Simulation summary

Formula  Space group  Case  Theory  Result  experimental value
CsPd14AgBS2  P1, triclinic  -  PBEsol  volume 17.5 Å³/atom  -
Ba4Y2Au2ThO8  C2/m, monoclinic  -  r2SCAN  volume 20.3 Å³/atom  -
PtAl7F24  C2/m  -  r2SCAN  calculated band gap 1.36 eV  -
MnGa2  P-1, triclinic  -  r2SCAN  energy of formation -0.10 eV/atom  -
Bi2In4S9  P21/m  -  r2SCAN+rVV10  volume 23.5 Å³/atom  volume 23.40 Å³/atom (diffraction)
As2S15  C2/c, monoclinic  -  r2SCAN+rVV10  calculated band gap 2.10 eV  -
Pt8Hg  P-3m1, trigonal  -  r2SCAN  density 20.64 g/cm³; cohesive energy 5.10 eV/atom; states at Fermi level 1.413 per eV per atom  -
Ba2NiPd2PtTl2In2  Pm  (11-1) surface, no spin  r2SCAN  surface energy 0.74 J/m2  -